When LuAlO3 [P63/mmc] (-1.5% biaxial strain in the (10-10) plane) is calculated with DFT-r2SCAN, the lattice constant c is 11.32 Å, the density is 7.431 g/cm³, the mean distance to the nearest neighbour is 1.907 Å, the shortest distance from Al to its first shell of neighbours is 1.800 Å, the longest distance from Al to its first shell of neighbours is 1.972 Å and the strain normal to the (10-10) plane is 1.524 %. In experiments on unstrained LuAlO3 (P63/mmc), a = 3.614, c = 10.5 Å. In experiments on unstrained LuAlO3 (perovskite, Pnma), the density is 8.34 g/cm³ (single crystal). We ran DFT-r2SCAN on ReW<sub>3</sub>O<sub>12</sub> [#8] (at 5 gigapascals) (remark: doubtful) and found that its lattice constant c is 3.787 Å and its mean distance to the nearest neighbour is 1.822 Å. We ran DFT-r2SCAN on NiCo<sub>5</sub>Fe<sub>4</sub> [#123] (+1.5% strain applied along the [100] axis) and found that its lattice constant c is 14.00 Å, its density is 8.473 g/cm³, its mean distance to the nearest neighbour is 2.436 Å, its shortest distance from Co to its first shell of neighbours is 2.418 Å, its longest distance from Co to its first shell of neighbours is 2.871 Å and its mean transverse strain is -0.500 %. We ran DFT-PBE on Al2MnNi [P4/mmm] (-1.5% biaxial strain in the (100) plane) and found that its lattice constant c is 6.322 Å, its density is 5.622 g/cm³, its mean distance to the nearest neighbour is 2.510 Å, its shortest distance from Mn to its first shell of neighbours is 2.579 Å, its longest distance from Mn to its first shell of neighbours is 2.838 Å and its strain normal to the (100) plane is 1.296 %. We ran DFT-PBEsol on Al<sub>5</sub>ZnCu<sub>3</sub>Mn<sub>3</sub> [#99] (-0.8% strain applied along the [100] axis) and found that its lattice constant c is 19.95 Å, its density is 6.063 g/cm³, its mean distance to the nearest neighbour is 2.555 Å, its shortest distance from Mn to its first shell of neighbours is 2.543 Å, its longest distance from Mn to its first shell of neighbours is 2.772 Å and its mean transverse strain is 0.319 %. When SiGe [P3m1] (-1% biaxial strain in the (10-10) plane) is calculated with DFT-PBEsol, the lattice constant c is 9.521 Å, the density is 3.955 g/cm³, the mean distance to the nearest neighbour is 2.375 Å, the shortest distance from Si to its first shell of neighbours is 2.339 Å, the longest distance from Si to its first shell of neighbours is 2.403 Å and the strain normal to the (10-10) plane is 0.540 %. When MoFe<sub>2</sub> [#194] ((10-10)-plane biaxial strain: +1%) is calculated with DFT-PBEsol (remark: doubtful), the lattice constant c is 7.711 Å, the density is 9.681 g/cm³, the mean distance to the nearest neighbour is 2.412 Å, the shortest distance from Fe to its first shell of neighbours is 2.246 Å, the longest distance from Fe to its first shell of neighbours is 2.380 Å and the strain normal to the (10-10) plane is -0.696 %. Measurements on unstrained MoFe2 (P63/mmc) find a = 4.73, c = 7.76 Å (powder). When hexagonal lanthanum sesquioxide [#164] ((10-10)-plane biaxial strain: -0.75%) is calculated with DFT-PBEsol, the lattice constant c is 5.991 Å, the density is 6.832 g/cm³, the mean distance to the nearest neighbour is 2.412 Å, the shortest distance from La to its first shell of neighbours is 2.347 Å, the longest distance from La to its first shell of neighbours is 2.728 Å and the strain normal to the (10-10) plane is 0.869 %. In the lab, unstrained La2O3 (P-3m1) shows a density of 6.51 g/cm³ (theoretical full density). In the lab, unstrained La2O3 (hexagonal, P-3m1) shows a = 3.937, c = 6.13 Å. We ran DFT-PBEsol on ordered In<sub>0.5</sub>Ga<sub>0.5</sub>As<sub>0.5</sub>Sb<sub>0.5</sub> [#160] ((10-10)-plane biaxial strain: +3%) and found that its lattice constant c is 21.98 Å, its density is 5.357 g/cm³, its mean distance to the nearest neighbour is 2.626 Å, its shortest distance from Ga to its first shell of neighbours is 2.564 Å, its longest distance from Ga to its first shell of neighbours is 2.702 Å and its strain normal to the (10-10) plane is -2.504 %. When Y2ScAlN4 [R-3m] (+0.5% biaxial strain in the (10-10) plane) is calculated with DFT-PBE, the lattice constant c is 31.93 Å, the density is 5.106 g/cm³, the mean distance to the nearest neighbour is 2.270 Å, the shortest distance from Al to its first shell of neighbours is 2.181 Å, the longest distance from Al to its first shell of neighbours is 2.217 Å and the strain normal to the (10-10) plane is -0.362 %. We ran DFT-PBE on L10 AuAg [P4/mmm] (+3% uniaxial strain along [100]) (remark: doubtful) and found that its lattice constant c is 4.094 Å, its mean distance to the nearest neighbour is 2.922 Å, its shortest distance from Au to its first shell of neighbours is 2.922 Å and its longest distance from Au to its first shell of neighbours is 2.997 Å. We ran DFT-PBEsol on Al2AsSb [R3m] (+1.6% biaxial strain in the (10-10) plane) and found that its lattice constant c is 20.90 Å, its density is 3.912 g/cm³, its mean distance to the nearest neighbour is 2.533 Å, its shortest distance from Sb to its first shell of neighbours is 2.622 Å, its longest distance from Sb to its first shell of neighbours is 2.693 Å and its strain normal to the (10-10) plane is -1.069 %. When ordered LiTa<sub>0.5</sub>Nb<sub>0.5</sub>O<sub>3</sub> [#146] ((11-20)-plane biaxial strain: +2.25%) is calculated with DFT-PBEsol, the lattice constant c is 14.10 Å, the density is 5.878 g/cm³, the mean distance to the nearest neighbour is 1.930 Å, the shortest distance from Nb to its first shell of neighbours is 1.882 Å, the longest distance from Nb to its first shell of neighbours is 2.164 Å and the strain normal to the (11-20) plane is -1.358 %. When wurtzite aluminium antimonide ((10-10)-plane biaxial strain: -2.25%) is calculated with DFT-PBEsol, the lattice constant c is 6.998 Å, the density is 4.339 g/cm³, the mean distance to the nearest neighbour is 2.640 Å, the shortest distance from Sb to its first shell of neighbours is 2.640 Å, the longest distance from Sb to its first shell of neighbours is 2.659 Å and the strain normal to the (10-10) plane is 1.611 %. Experiment gives unstrained AlSb (cubic, F-43m) a density of 4.26 g/cm³ (298 K). When beta-trisilicon tetranitride [#176] (+3.6% strain applied along the [1-100] axis) is calculated with DFT-PBE, the lattice constant c is 2.916 Å, the density is 3.076 g/cm³, the mean distance to the nearest neighbour is 1.753 Å, the shortest distance from N to its first shell of neighbours is 1.749 Å, the longest distance from N to its first shell of neighbours is 1.776 Å and the mean transverse strain is -0.929 %. In the lab, unstrained Si3N4 (β, P63/m) shows a = 7.595, c = 2.902 Å (X-ray diffraction) and a density of 3.187 g/cm³ (theoretical density from lattice). We ran DFT-PBEsol on GaInScN<sub>3</sub> [#156] ((10-10)-plane biaxial strain: -0.8%) and found that its lattice constant c is 7.575 Å, its density is 6.863 g/cm³, its mean distance to the nearest neighbour is 2.188 Å, its shortest distance from In to its first shell of neighbours is 2.275 Å, its longest distance from In to its first shell of neighbours is 2.304 Å and its strain normal to the (10-10) plane is 0.628 %.